Si7C6Ge (space group No. 160), at 3 GPa
functional: rev-vdW-DF2
remark: doubtful: the average over energy may be far from the value at the Fermi level itself, and can even change the other way
average DOS within approximately ±0.4 eV of the Fermi level: 0.126 states/eV per atom

CuAuAgIn (space group No. 119), at 6 GPa
functional: SCAN
average DOS within approximately ±0.4 eV of the Fermi level: 0.229 states/eV per atom

HfTaNb2S8 (space group No. 12), +3% biaxial strain in the (100) plane, other dimensions held
functional: DFT-r2SCAN
average DOS within approximately ±0.4 eV of the Fermi level: 0.418 states/eV per atom

HfV (space group No. 221), spins parallel
functional: DFT-PBEsol
average DOS within approximately ±0.4 eV of the Fermi level: 1.645 states/eV per atom
spin polarization near the Fermi level: -10.72 %
max. atomic spin moment ms: 1.340 μ_B

TiNbSi4 (space group No. 12), +1.5% biaxial strain in the (001) plane
functional: DFT-PBEsol
average DOS within approximately ±0.4 eV of the Fermi level: 0.433 states/eV per atom
energy relative to the unstrained structure: 4.735 meV per atom
mean in-plane stress (negative in compression): 3.562 GPa

MoCu3S4 (space group No. 111)
functional: DFT-PBEsol
average DOS within approximately ±0.4 eV of the Fermi level: 0.414 states/eV per atom
energy relative to the P-43m ordering: 53.65 meV per atom

PtNi (space group No. 166), spins alternating (0001) planes
functional: DFT-PBEsol
average DOS within approximately ±0.4 eV of the Fermi level: 1.782 states/eV per atom
max. atomic spin moment ms: 0.425 μ_B
ΔE relative to the ferromagnetic (FM) start: 46.33 meV per Ni atom
lab value: Ni0.5Pt0.5 (alloy, Fm-3m): ordered moment 0.28 μB (for Ni, magnetic diffuse neutron scattering)

InCrO2 (space group No. 12), +1.5% biaxial strain in the (010) plane
functional: WC
average DOS within approximately ±0.4 eV of the Fermi level: 0.333 states/eV per atom
max. atomic spin moment ms: 2.630 μ_B

RuFe2AlC (space group No. 123), spins up-up-down
functional: DFT (LDA)
average DOS within approximately ±0.4 eV of the Fermi level: 0.940 states/eV per atom
spin polarization near the Fermi level: -10.57 %
max. atomic spin moment ms: 0.941 μ_B

Ta4CrW3N4 (space group No. 107)
functional: DFT-r2SCAN
average DOS within approximately ±0.4 eV of the Fermi level: 0.285 states/eV per atom

Y3As2Bi (space group No. 164), P-3m1 order with 33% unlike pairs
functional: DFT (LDA)
average DOS within approximately ±0.4 eV of the Fermi level: 0.213 states/eV per atom

HfSnS2Te2 (space group No. 74), +2.4% biaxial strain in the (001) plane, other dimensions held
functional: rev-vdW-DF2
average DOS within approximately ±0.4 eV of the Fermi level: 0.397 states/eV per atom
energy relative to the unstrained structure: 7.272 meV per atom
mean in-plane stress (negative in compression): 1.565 GPa